Simulation summary

compound  space group  system  functional  remark  result  experimental value
KCaNb2O6  Cmmm, No. 65  shear strain of +1.5% between the [010] and [001] directions  PBEsol+DMFT  -  maximum dynamically screened moment of a d shell in the paramagnetic state 0.101 μB; max. instantaneous d moment 1.420 μB; QP mass enhancement 1.133  -
SrCuIn3  I4mm, No. 107  -  DFT (PBEsol)  -  DOS near EF (about ±0.2 eV) 0.374 states/eV per atom; G_VRH 26.31 GPa; Hill Young's modulus EH 67.93 GPa; single-crystal elastic constant C11 89.36 GPa; single-crystal elastic constant C12 24.67 GPa; single-crystal elastic constant C13 44.99 GPa  -
CO2  Pbcn  at 4.5 GPa  r²SCAN0  -  calculated band gap Eg 9.7 eV  -
cesium orthotitanate  C2/m, No. 12  -  MACE-MPA-0 (machine-learned potential)  doubtful: it relaxed to a cell whose proportions differ from the given one's by over 8%; without LO-TO splitting  highest optical phonon frequency at Γ 593 cm-1  -
Ta2Te3  C2/m, No. 12  -  rev-vdW-DF2  -  mean atomic volume 26 A^3/atom  volume = 25.83 Å³/atom (diffraction)
NbVN2  P-6m2, No. 187  -  vdW-DF  -  DOS near EF (about ±0.4 eV) 0.236 states/eV per atom; relative energy E_rel (reference: Imm2 ordering) 16.98 meV atom⁻¹  -
La2Pt2In  P4/mbm, No. 127  -  DFT (PBEsol)  doubtful  DOS near EF (about ±0.2 eV) 0.563 states/eV per atom  -
MgLi2SiS2Se2  Pm, No. 6  Pm ordering, 50% unlike pairs  DFT-LDA  doubtful: it includes the strain energy of another functional's geometry  ΔHf -1.1 eV atom⁻¹  -